{"compound": "tetragonal V3B2", "space_group": "P4/mbm, #127", "system": "-0.8% biaxial strain in the (001) plane", "method": "vdW-DF-cx", "calculated band gap [eV]": 0.00, "lab value": "unstrained V3B2 (P4/mbm): band gap = 0 eV (metallic, no gap)"}
{"compound": "tetragonal YLuTa2O8", "space_group": "I-4, #82", "method": "HSE06 hybrid DFT", "calculated band gap [eV]": 6.04}
{"compound": "rhombohedral InGa3Sb2As2", "space_group": "R3m, #160", "system": "at 8 GPa", "method": "WC", "calculated band gap [eV]": 0.00}
{"compound": "monoclinic CaMgZn2Se4", "space_group": "Pm, #6", "method": "HSE06 hybrid DFT", "remark": "doubtful: a label or description may not fit the structure that was computed", "calculated band gap [eV]": 2.31}
{"compound": "ZrSeS", "space_group": "P-4m2", "system": "-0.5% uniaxial strain along [100]", "method": "DFT (PBEsol)", "calculated band gap [eV]": 0.00, "lab value": "unstrained ZrSeS (alloy, P-3m1): band gap = 1.32 eV (optical absorption)"}
{"compound": "BaEuAg2Cu2Ge4", "space_group": "C222", "system": "+1% uniaxial strain along [001]", "method": "HISS", "calculated band gap [eV]": 0.00}
{"compound": "tetragonal ZnCdSi2As4", "space_group": "I-4, #82", "method": "PBEsol+D3", "calculated band gap [eV]": 1.05}
{"compound": "orthorhombic Mo2IrAg2Pt3", "space_group": "Pmm2, #25", "system": "-3% uniaxial strain along [001]", "method": "HSE06 hybrid DFT", "calculated band gap [eV]": 0.00}
{"compound": "orthorhombic NbRu6Si5", "space_group": "Cmmm, #65", "method": "AM05", "calculated band gap [eV]": 0.00}
{"compound": "tetragonal Cd4SnO5", "space_group": "I4, #79", "system": "on the lattice of Cd4ZnO5", "method": "r2SCAN meta-GGA", "calculated band gap [eV]": 1.10}
{"compound": "tetragonal Rh3P2", "space_group": "P-4m2, #115", "method": "r2SCAN meta-GGA", "calculated band gap [eV]": 0.00}
{"compound": "triclinic InSeO3F", "space_group": "P-1, #2", "method": "HSE06 hybrid DFT", "calculated band gap [eV]": 4.74}
{"compound": "cristobalite-type GeO2", "space_group": "P4_12_12, #92", "system": "+1.6% biaxial strain in the (100) plane", "method": "r2SCAN meta-GGA", "calculated band gap [eV]": 4.08, "lab value": "unstrained GeO2 (rutile, P42/mnm): band gap = 4.68 eV (10 K, optical absorption)"}
{"compound": "A15 V3Co", "method": "HISS", "calculated band gap [eV]": 0.00}
{"compound": "monoclinic CsUO3Br", "space_group": "P2_1/m, #11", "system": "+2% uniaxial strain along [010]", "method": "DFT (PBEsol)", "calculated band gap [eV]": 1.80}
{"compound": "NaCrTe2", "space_group": "R-3m", "system": "on the lattice of AgCrTe2", "method": "PBEsol+DMFT", "calculated band gap [eV]": 0.49}